{"compound": "SrNa2P4O12", "space_group": "P4/nbm, #125", "method": "r²SCAN", "volume [Å3/atom]": 12.7, "experiment": "volume 12.74 Å³/atom (diffraction)"}
{"compound": "GeSbTe3", "space_group": "R3m", "method": "PBEsol+SOC", "dimensionless electron–phonon coupling (EPC) strength λ": 0.59, "relative contribution of the three lowest phonon branches to λ [%]": 39, "critical temperature for superconductivity [K]": 1.1, "T_c (anisotropic) [K]": 1.2, "critical temperature T_c estimated with McMillan's equation [K]": 1.3, "Allen-Dynes superconducting critical temperature [K]": 1.4}
{"compound": "SnMnCaO4", "space_group": "Imma, #74", "method": "r2SCAN+U and HSE06", "electronic part of the relative permittivity (ε_el)": 3.47, "phonon contribution to the static permittivity": 6.64, "real part of the refractive index": 1.86, "linear birefringence": 0.074, "optical reflectivity at photon energies below E_g": 0.091, "electronic part of the polarisability (α_el) [Å³ per formula unit]": 10.3}
{"compound": "ZrAg4Se4", "space_group": "I-42m, #121", "method": "r²SCAN", "refractive index n_⊥ for polarisation normal to c": 2.650, "index of refraction for c-polarized light": 2.606}